Calculated properties

When Cs5P5Se12 (P-4) is measured, the volume is 33.46 Å³/atom (292 K, diffraction).
Task: estimate the PBEsol result for Cs5P5Se12 (P-4, No. 81).
Answer: average volume per atom 32.7 Å^3/atom

Experiment gives MnB (Pnma) a volume of 8.59 Å³/atom (300 K, diffraction).
Task: estimate the vdW-DF-cx result for FeB-type MnB (Pnma, No. 62).
Answer: average volume per atom 8.2 Å^3/atom

Q: What does rev-vdW-DF2 give for rock-salt EuS?
A: The Eu spin moment is 6.69 μ_B.

Measurements on CaMn2O4 (Pbcm) find an ordered moment of 3.6 μB (orthorhombic, for Mn, 4.2 K).
Q: What does revTPSS give for marokite (CaMn2O4)?
A: The Mn spin moment is 3.07 μ_B.

When Cu3NbS4 (P-43m) is measured, a = 5.501 Å (powder XRD).
Task: estimate the r2SCAN result for sulvanite Cu3NbS4.
Answer: lattice constant a 5.485 Å

Experiment gives CoO (Fm-3m) a formation enthalpy of -237.9 kJ/mol.
Task: estimate the r²SCANh result for rock-salt CoO (Fm-3m).
Answer: formation enthalpy -1.38 eV/atom

Task: estimate the HSE06 result for Mg3Al2Si3O12 (Ia-3d, No. 230).
Answer: highest vibrational frequency at Γ including longitudinal-transverse optical splitting 1075 cm-1

When Cr7C3 (Pnma) is measured, a = 4.526, b = 7.01, c = 12.142 Å (diffraction, on the paper's own axes).
Task: estimate the revPBE result for orthorhombic Cr7C3.
Answer: lattice constant a 4.524 Å, lattice parameter b 6.927 Å and c-axis lattice parameter 12.124 Å

As measured, KBO2 (R-3c) has a = 12.76, c = 7.34 Å (diffraction).
Task: estimate the PBE0 result for KBO2 (R-3c, No. 167).
Answer: lattice constant a 12.774 Å and c-axis lattice parameter 7.434 Å

Experiment gives Mg1.75SiH0.5O4 (alloy, hydrous wadsleyite, Imma) a bulk modulus of 153 GPa (single crystal, isothermal, K' fixed at 4, high-pressure X-ray diffraction).
Q: What does AM05 give for Mg7Si4O14(OH)2 (C2, No. 5)?
A: The compression modulus is 133 GPa.

As measured, HgIn2S4 (Fd-3m) has a = 10.812 Å (spinel).
Task: estimate the r²SCAN+D3 result for HgIn2S4 (Fd-3m, No. 227).
Answer: lattice constant a 10.890 Å

In the lab, InI (Cmcm) shows a formation enthalpy of -116 kJ/mol (298 K).
Q: What does PET-OMATPES (a learned potential that was trained on r²SCAN), at its own relaxed structure and not DFT's give for InI (Cmcm)?
A: The formation enthalpy is -0.55 eV/atom.

In the lab, NaBr (Fm-3m) shows a band gap of 7.5 eV (NaCl structure).
Task: estimate the HSE06 result for rock-salt NaBr (Fm-3m).
Answer: calculated minimum direct band gap 5.30 eV

Q: What does rev-vdW-DF2 give for OsGe2 (C2/m)?
A: The calculated VBM–CBM gap is 0.00 eV.

Task: estimate the r²SCANh result for hexagonal YAlO3 (P63/mmc).
Answer: calculated minimum direct band gap 5.60 eV

When LiBr (Fm-3m) is measured, the formation enthalpy is -350.2 kJ/mol (298 K).
Q: What does revPBE give for rock-salt LiBr?
A: The formation enthalpy is -1.50 eV/atom.